[DFT (PBEsol)] MgAl2S2Se2 (C2): electron effective mass m* = 0.50 m₀
[SevenNet-l3i5 (machine-learned potential)] Ca2ZrTiO6 (Fm-3m): relative energy vs. the P4/mmm polymorph = -17.51 meV per atom
[rev-vdW-DF2] ordered Sn0.5Ge0.5O (Cm): electron effective mass m* = 0.34 m₀
[PBEsol+D3] PbSiGe6 (Amm2), +1.6% [010] uniaxial strain (remark: doubtful: the k-mesh, or the interpolation on it, may be too coarse): electronic density of states near the Fermi level (within about 0.2 eV) = 0.077 states/eV per atom
[r²SCAN0] FeAsCl (Pmn21), at 2.5 gigapascals: computed minimum vertical band gap = 2.681 eV
[DFT (PBEsol)] ordered WVSe1.5Te2.5 (P3m1), spins antiparallel between neighbouring (0001) planes: electronic density of states near the Fermi level (within about 0.4 eV) = 0.387 states/eV per atom, maximum atom-resolved spin moment = 0.759 Bohr magnetons
[DFT (PBE)] Ni (Fd-3m) (remark: doubtful): magnetization M = 0.58 μB/atom; vs measured: Ni (Fm-3m): saturation moment per atom 0.6 μB (bulk value)
[HSE06 hybrid DFT] TiO2 (P3221), lattice fixed to that of GeO2: computed minimum vertical band gap = 5.380 eV; vs measured: unstrained TiO2 (anatase, I41/amd): smallest direct gap 3.5 eV
[revPBE] cubic perovskite BaZrO3: computed E_g = 3.06 eV; vs measured: band gap 5.0 eV (perovskite, powder, optical spectroscopy)
[HSE06@PBE] BaAg2Se2 (I4/mmm), -2% biaxial strain in the (001) plane: computed E_g = 1.63 eV
[DFT (PBEsol)] ordered InGa0.5Al0.5S3 (P-6m2), at 1 gigapascals: cell volume per atom = 20.4 A^3/atom
[optB88-vdW] cubic Na3Bi: computed E_g = 0.00 eV; vs measured: Na3Bi (6-layer polytype, P63/mmc): band gap 0.07 eV (film, 4 layers, 4.5 K, scanning tunnelling spectroscopy)
[rev-vdW-DF2] WCr3O12 (Pm): cell volume per atom = 12.0 A^3/atom
[GFN1-xTB (tight binding)] ordered AlSb0.25P0.75 (P-43m), +1% [001] uniaxial strain: wavenumber of the lowest-lying optical phonon at the Brillouin zone centre (negative if imaginary) = 74.77 cm^-1
[DFT (PBE)] CoAl3 (Pm-3m), +3% [111] uniaxial strain: electronic density of states near the Fermi level (within about 0.2 eV) = 0.384 states/eV per atom, energy relative to the unstrained structure = 5.740 meV per atom, uniaxial stress (tension positive) = 4.171 GPa
[HSE06@PBE] ordered SnS1.75Se0.25 (P3m1), ε_biax = +2.4% in the (0001) plane: computed minimum vertical band gap = 1.726 eV
[DFT (PBE)] YRu3SnSi (P-6m2): cell parameter a = 5.670 Å, cell length c = 3.899 Å, mass per unit volume = 8.245 g/cm3, ⟨d_NN⟩ = 2.637 Å, minimum distance from Ru to its nearest neighbors = 2.485 Å, distance from Ru to its farthest first-shell neighbor = 3.002 Å
[DFT (PBEsol)] Nb2Ru3Co3 (P-4m2), +0.5% [100] uniaxial strain: cell length c = 7.396 Å, mass per unit volume = 10.65 g/cm3, ⟨d_NN⟩ = 2.609 Å, minimum distance from Nb to its nearest neighbors = 2.594 Å, distance from Nb to its farthest first-shell neighbor = 2.671 Å, mean lateral strain ε_lat = -0.188 %
[PET-OMat-S+D3(BJ) (machine-learned potential)] ScAlO3 (C2/m), -0.75% [100] uniaxial strain: energy relative to the unstrained structure = 0.373 meV per atom, uniaxial stress (tension positive) = -1.390 GPa
[DFT (PBE)] ordered Mg0.25Cd0.75O (Pm-3m): mass per unit volume = 6.840 g/cm3, ⟨d_NN⟩ = 2.346 Å, cell parameter a = 4.692 Å, ⟨d_NN⟩ (Mg site, 6-fold coordination) = 2.346 Å
[MACE-MPA-0 (machine-learned potential)] Ta4NBr (P4mm): cell volume per atom = 16.8 A^3/atom
[HSE06 hybrid DFT] InS (C2/m): computed minimum vertical band gap = 2.103 eV; vs measured: InS (Pnnm): smallest direct gap 2.45 eV (single crystal, 290 K, electroreflectance)
[DFT (PBE)] Mo7Ir3 (P3m1): cell volume per atom = 15.5 A^3/atom
[PET-MAD-S 1.6 (machine-learned potential)] K6ZnTe4 (P63mc): c44 = 9.98 GPa, Poisson's ratio (Voigt–Reuss–Hill average) = 0.292, polycrystalline longitudinal sound velocity = 2.910 km/s, polycrystalline shear wave velocity = 1.577 km/s, Debye temperature from elastic constants = 154.8 K